DFT results

Compound	Symmetry	Case	Method	Result	observed
NaGaBi	C2/m, monoclinic	+2.4% [100]/[010] shear strain	HSE06	D(E) averaged from about 0.2 eV below to about 0.2 eV above E$_{F}$ 0.042 states/eV per atom	-
Hf6ZnBi2	P-62m	-	HSEsol	D(E) averaged from about 0.2 eV below to about 0.2 eV above E$_{F}$ 0.327 states/eV per atom	-
Zr$_{3}$B$_{2}$	P4/mbm, tetragonal	-	HSE06	D(E) averaged from about 0.2 eV below to about 0.2 eV above E$_{F}$ 0.798 states/eV per atom; VRH shear modulus G 81.38 GPa; VRH Young's modulus 207.6 GPa; elastic modulus C$_{11}$ 264.0 GPa; elastic modulus C$_{12}$ 103.3 GPa; elastic modulus C$_{13}$ 107.1 GPa	-
shandite Co$_{3}$Sn$_{2}$S$_{2}$	-	-	vdW-DF2	D(E) averaged from about 0.2 eV below to about 0.2 eV above E$_{F}$ 0.450 states/eV per atom; spin polarization around the Fermi energy 54.88 %; largest atomic spin magnetic moment 0.333 Bohr magnetons	ordered moment 0.3 μB (rhombohedral shandite, for Co, earlier transport measurements as cited)
Ni$_{2}$CuSn	Fm$\bar{3}$m, cubic	-	r2SCAN	D(E) averaged from about 0.2 eV below to about 0.2 eV above E$_{F}$ 0.518 states/eV per atom; average electron speed at the Fermi level 6.482 10⁵ m/s	-
ScIrCoGe	F$\bar{4}$3m, cubic	-	HSE06	D(E) averaged from about 0.2 eV below to about 0.2 eV above E$_{F}$ 0.256 states/eV per atom; spin polarization around the Fermi energy 66.31 %; largest atomic spin magnetic moment 1.581 Bohr magnetons	-
TaPtGe	P2$_{1}$/m, monoclinic	-	HISS+SOC	D(E) averaged from about 0.2 eV below to about 0.2 eV above E$_{F}$ 0.262 states/eV per atom	-
Al$_{4}$Sb$_{3}$Se	Cmmm, orthorhombic	-	PBEsol	D(E) averaged from about 0.2 eV below to about 0.2 eV above E$_{F}$ 0.403 states/eV per atom	-
NaZnGa2	Cmcm	-	PBEsol	D(E) averaged from about 0.2 eV below to about 0.2 eV above E$_{F}$ 0.244 states/eV per atom	-
PdNi$_{3}$Sn$_{3}$	Cm, monoclinic	-	r2SCAN	D(E) averaged from about 0.2 eV below to about 0.2 eV above E$_{F}$ 0.525 states/eV per atom	-
Nb	Im-3m	+1.8% shear strain between [110] and [001]	LDA+SOC	D(E) averaged from about 0.2 eV below to about 0.2 eV above E$_{F}$ 1.586 states/eV per atom; average electron speed at the Fermi level 5.405 10⁵ m/s	-
RuCo6Ni	P4/mmm	-	PBEsol+SOC	D(E) averaged from about 0.2 eV below to about 0.2 eV above E$_{F}$ 1.535 states/eV per atom; largest atomic spin magnetic moment 1.653 Bohr magnetons; largest orbital moment magnitude on any atom 0.076 Bohr magnetons	-
BaMoSe$_{3}$	P6$_{3}$/mmc, hexagonal	P = 4 GPa	r2SCAN	D(E) averaged from about 0.2 eV below to about 0.2 eV above E$_{F}$ 0.383 states/eV per atom; spin polarization around the Fermi energy 64.98 %; largest atomic spin magnetic moment 1.322 Bohr magnetons	-
cubic TiLaO3	Pm-3m	-	WC	D(E) averaged from about 0.2 eV below to about 0.2 eV above E$_{F}$ 0.416 states/eV per atom	-
Ti$_{2}$Ir$_{6}$B	Fm$\bar{3}$m, cubic	-	PBEsol+SOC	D(E) averaged from about 0.2 eV below to about 0.2 eV above E$_{F}$ 0.368 states/eV per atom	-
Pb$_{2}$Cd$_{3}$SeTe$_{4}$	I4mm, tetragonal	same cell size and shape as Pb$_{2}$Zn$_{3}$SeTe$_{4}$	PBEsol	D(E) averaged from about 0.2 eV below to about 0.2 eV above E$_{F}$ 0.179 states/eV per atom	-